DFT results

| Compound | Space group | System | experiment | Functional | Result |
|---|---|---|---|---|---|
| Ru2Ge3 | Pbcn | point defect C(i) | - | DFT-r2SCAN | C–host binding energy for a single guest atom -3.99 eV; volume change on inserting one C atom 10.0 Å3; net spin moment change of the simulation cell after inserting one carbon atom 0.00 μ_B |
| Y12Bi3NbO28 | C2/m | (30-1) facet | - | DFT-r2SCAN | E_surf 0.8 J/m² |
| As3TeSe2 | P-3m1 | (0001) facet | - | rev-vdW-DF2 | work function φ 4.5 eV |
| Ag2Al2Te3S | C2 | point defect V(Ag)^{0} | - | r2SCAN+rVV10 | vacancy-induced Δμ_tot 0.00 μ_B |
| rock-salt lanthanum monotelluride | Fm-3m | - | bulk modulus 60.6 GPa | r2SCAN+rVV10 | bulk modulus K 61 GPa |
| TiGeSi | Cmcm | (010) facet | - | DFT-r2SCAN | E_surf 1.2 J/m² |
| ZrMn6Sn6 | P6/mmm | (10-11) facet | - | RPBE | E_surf 1.0 J/m² |
| SrPd5 | P6/mmm | (20-21) facet | - | DFT-r2SCAN | work function φ 4.0 eV |